Calculated properties

rock salt silver monofluoride
functional: revPBE+D3
remark: the same as without the splitting, since it is a metal in revPBE+D3
NAC-corrected ω_max at Γ: 178 cm^-1
experiment: zone-centre LO phonon = 9.6 THz (NaCl structure)

orthorhombic In2Te3 (diindium tritelluride) (Imm2)
functional: r²SCAN
E_form: -0.45 eV per atom
experiment: In2Te3 (F-43m): formation enthalpy = -47.4 kcal/mol (298 K, combustion calorimetry)

orthorhombic Bi2I4O13 (P212121)
functional: r2SCAN+rVV10
theoretical E_g (direct): 3.43 eV

GdIr2 (Fd-3m)
functional: revPBE+D3
cell parameter a: 7.499 Å
experiment: a = 7.55 Å (C15 Cu2Mg type)

orthorhombic PtZr (Cmcm)
functional: r2SCAN0
cell parameter a: 3.378 Å
unit-cell parameter b: 10.409 Å
c: 4.293 Å

hexagonal tungsten carbide
functional: optB88-vdW
effective isotropic shear modulus μ: 276 GPa
E_iso: 667 GPa
isotropic transverse contraction ratio: 0.210
elastic stiffness coefficient c11: 691 GPa
elastic stiffness coefficient c12: 231 GPa
elastic stiffness coefficient c13: 171 GPa
experiment: shear modulus = 282 GPa (hexagonal), Young's modulus = 669 GPa (ceramic, 298 K, self-bonded sintered compact), Poisson's ratio = 0.22 (298 K), C11 = 720 GPa (single crystal, ultrasonic pulse-echo), C12 = 254 GPa (single crystal, ultrasonic pulse-echo), C13 = 267 GPa (single crystal)

C15 ZrFe2 (Fd-3m)
functional: HSE
cell parameter a: 7.230 Å
experiment: a = 7.073 Å (C15, 298 K)

δ-yttrium sesquisulfide
functional: GGA-PBEsol
volume: 23.1 Å³ per atom
experiment: volume = 23.57 Å³/atom (293 K, diffraction)